Computed values

According to SevenNet-0 (machine-learned potential), Ti2NbCuAl4 in Pmmm (remark: without LO-TO splitting) has a highest-frequency Γ mode without LO–TO splitting of 298 1/cm. At the r2SCAN meta-GGA level, strontium pyrotantalate (Sr2Ta2O7) in No. 63 (under 5 GPa pressure) (remark: without LO-TO splitting) shows a highest-frequency Γ mode without LO–TO splitting of 909 1/cm. According to DFT-LDA, Cl6 Mo1 in No. 162 (under 2 GPa pressure) (remark: without LO-TO splitting) has a highest-frequency Γ mode without LO–TO splitting of 411 1/cm. According to r2SCAN meta-GGA, Br1 Cl1 H1 Na1 in No. 8 (+1.5% biaxial strain parallel to (100)) (remark: doubtful: two programs disagree under PBEsol; without LO-TO splitting) has a highest-frequency Γ mode without LO–TO splitting of 1357 1/cm. According to r2SCAN meta-GGA, delta-Ni2Al3 in No. 164 (remark: without LO-TO splitting) has a highest-frequency Γ mode without LO–TO splitting of 384 1/cm. At the r2SCAN meta-GGA level, Cd1 Hg5 Se2 Te4 in No. 8 (under 1 GPa pressure) (remark: without LO-TO splitting) shows a highest-frequency Γ mode without LO–TO splitting of 167 1/cm. At the DFT (PBEsol) level, Ag2 Cd1 Hf1 Se2 Te2 in No. 42 (remark: without LO-TO splitting) shows a highest-frequency Γ mode without LO–TO splitting of 226 1/cm. At the PET-OMAD-S (machine-learned potential) level, As1 Ga5 N1 P3 in No. 44 (remark: without LO-TO splitting) shows a highest-frequency Γ mode without LO–TO splitting of 463 1/cm. According to optPBE-vdW, C1 Ge2 Si4 Sn1 in No. 8 (-4.5% biaxial strain parallel to (001)) (remark: without LO-TO splitting) has a highest-frequency Γ mode without LO–TO splitting of 738 1/cm. According to r2SCAN meta-GGA, F3 Fr1 K2 in No. 164 (under uniaxial strain of +2.4% in the [0001] direction) (remark: without LO-TO splitting) has a highest-frequency Γ mode without LO–TO splitting of 272 1/cm. According to DFT (PBEsol), WO3 in Pbcn (-0.5% uniaxial strain along [100]) (remark: doubtful: the cells may differ in a second way, such as a distortion that only some of them made, so their differences needn't come from the stated change; without LO-TO splitting) has a highest-frequency Γ mode without LO–TO splitting of 1065 1/cm. According to HSE06 hybrid DFT, Au4 In7 Sn1 in No. 215 (remark: without LO-TO splitting) has a highest-frequency Γ mode without LO–TO splitting of 146 1/cm. According to MACE-MPA-0 (machine-learned potential), Hg4 S4 Se1 Zn1 in No. 160 (with the lattice vectors of Cd4ZnS4Se) (remark: without LO-TO splitting) has a highest-frequency Γ mode without LO–TO splitting of 291 1/cm. At the MACE-MPA-0 (machine-learned potential) level, Cr1 N1 Nb1 in No. 129 (under uniaxial strain of +1% in the [001] direction) (remark: without LO-TO splitting) shows a highest-frequency Γ mode without LO–TO splitting of 529 1/cm. At the DFT (PBEsol) level, Nb1 Si1 Ti1 in No. 129 (remark: without LO-TO splitting) shows a highest-frequency Γ mode without LO–TO splitting of 389 1/cm. At the r2SCAN meta-GGA level, Al6P5As in Pmm2 (remark: without LO-TO splitting) shows a highest-frequency Γ mode without LO–TO splitting of 465 1/cm. According to PET-OMat-S (machine-learned potential), Al1 Ga1 P1 Sb1 in No. 156 (remark: without LO-TO splitting) has a highest-frequency Γ mode without LO–TO splitting of 365 1/cm. According to DFT (PBEsol), gamma-Si3N4 in Fd-3m (remark: without LO-TO splitting) has a highest-frequency Γ mode without LO–TO splitting of 953 1/cm. Experiment gives Si3N4 (P63/m) a highest zone-centre phonon of 1047 cm⁻¹ (Raman). According to PET-MAD-S 1.6 (machine-learned potential), lithium aluminum disulfide (LiAlS2) in No. 166 (remark: without LO-TO splitting) has a highest-frequency Γ mode without LO–TO splitting of 483 1/cm. According to DFT (PBEsol), B3 N2 P1 in No. 119 (+1.5% biaxial strain parallel to (110)) (remark: without LO-TO splitting) has a highest-frequency Γ mode without LO–TO splitting of 1012 1/cm. At the r2SCAN meta-GGA level, Al1 W1 in No. 63 (remark: without LO-TO splitting) shows a highest-frequency Γ mode without LO–TO splitting of 420 1/cm. At the HSE06 hybrid DFT level, C2 Ta1 V2 in No. 166 (remark: without LO-TO splitting) shows a highest-frequency Γ mode without LO–TO splitting of 678 1/cm. At the r2SCAN meta-GGA level, lithium niobate-type zinc metagermanate (under uniaxial strain of +2% in the [11-20] direction) (remark: without LO-TO splitting) shows a highest-frequency Γ mode without LO–TO splitting of 741 1/cm. According to rev-vdW-DF2, Al3 As1 Bi3 In1 in No. 38 (with the lattice vectors of InAl3AsSb3) (remark: without LO-TO splitting) has a highest-frequency Γ mode without LO–TO splitting of 336 1/cm.